compound & space group & method & computed band gap [eV] & experiment \\
\hline
C$_{16}$H$_{12}$N$_2$NiO$_8$S$_4$ & P$\bar{1}$, No. 2 & HSE06 & 2.64 & - \\
RbYCuCl$_5$ & C2/c, No. 15 & HSE06 & 3.90 & - \\
C$_{18}$H$_8$N$_2$ & P2$_1$/c, No. 14 & HSE06 & 2.67 & - \\
Ca$_3$AgHf$_3$F$_{20}$ & P6$_3$/m, No. 176 & HSE06 & 2.83 & - \\
KOsCl$_6$ & C2/c, No. 15 & HSE06 & 2.21 & - \\
KCeF4 & Pnma & HSE06 & 4.73 & - \\
La$_6$Cu$_6$O$_{17}$ & C2/m, No. 12 & HSE06 & 0.00 & - \\
BaFeC & P4/nmm, No. 129 & HSE06 & 0.00 & - \\
RbLiZnBr$_4$ & P2$_1$/m, No. 11 & HSE06 & 4.75 & - \\
MgZn2O3 & Imm2 & HSE06 & 3.21 & MgZn2O3 (alloy, P63mc): band gap = 3.99 eV (film, optical transmission) \\
CeMg$_2$Si$_2$ & P4/mmm, No. 123 & HSE06 & 0.00 & - \\
NaBeAs & P63/mmc & GW (G0W0 from r²SCAN) & 2.45 & - \\
Ag$_2$Cu$_2$NpS$_4$ & C2/m, No. 12 & HSE06 & 1.33 & - \\
Li$_3$MnSbO$_6$ & C2, No. 5 & HSE06 & 4.22 & - \\
MgGa$_2$Sn$_2$ & P4/mbm, No. 127 & HSE06 & 0.00 & - \\
Na$_2$CeCuCl$_8$ & P$\bar{1}$, No. 2 & r²SCAN+U+rVV10 & 1.14 & - \\
MgTaCo$_4$ & F$\bar{4}$3m, No. 216 & r²SCAN & 0.00 & - \\
LaYMg2 & Fm-3m & r²SCAN & 0.00 & - \\
Ca$_2$AgZnF$_8$ & P$\bar{1}$, No. 2 & r²SCAN & 1.30 & - \\
Ba$_2$GaSn & P2$_1$/m, No. 11 & r²SCAN & 0.13 & - \\
Ni$_2$Mn$_3$Sb(PO$_4$)$_6$ & P1, No. 1 & r²SCAN+U & 1.07 & - \\
Pa$_2$S$_5$ & C2/c, No. 15 & HSE06 & 1.05 & - \\
MgFeO(BO3) & Pnma & HSE06 & 3.47 & - \\
Sc$_2$Se$_2$S & C2/m, No. 12 & GW (G0W0 from r²SCAN) & 2.06 & - \\